Calculated properties

1T-NiTe2 [P-3m1, trigonal] / DFT-PBEsol / mean atomic volume: 21.8 Å³/atom [observed: volume 22.94 Å³/atom (diffraction)]
monoclinic calcium magnesium nitride (Ca3Mg3N4) [C2, monoclinic] / DFT-PBEsol / mean atomic volume: 14.9 Å³/atom
tetragonal intermetallic Ta5Pt2 [I4/mmm, tetragonal] / SevenNet-0 (machine-learned potential) / mean atomic volume: 17.5 Å³/atom
tetragonal Mg3BN3 [P4/mmm, tetragonal], uniaxial strain ε = -1.2% along [001] / DFT (LDA) / mean atomic volume: 10.2 Å³/atom [observed: unstrained Mg3BN3 (P63/mmc): volume 12.46 Å³/atom (diffraction)]
orthorhombic VCuAuAgTe4 [P222, orthorhombic] / HISS / mean atomic volume: 30.6 Å³/atom
orthorhombic MnEuSbF [Pmmn, orthorhombic], at 1.5 gigapascals / DFT-PBEsol / mean atomic volume: 19.0 Å³/atom [observed: MnEuSbF (P4/nmm) at ambient pressure: volume 21.93 Å³/atom (293 K, diffraction)]
ZnO [P42/mnm] / DFT-PBEsol / mean atomic volume: 12.3 Å³/atom [observed: ZnO (P63mc): volume 11.90 Å³/atom (293 K, diffraction)]
tetragonal barium yttrium zinc selenide (BaY2ZnSe5) [I4/mcm, tetragonal] / PET-MAD-S 1.6 (machine-learned potential) / mean atomic volume: 25.3 Å³/atom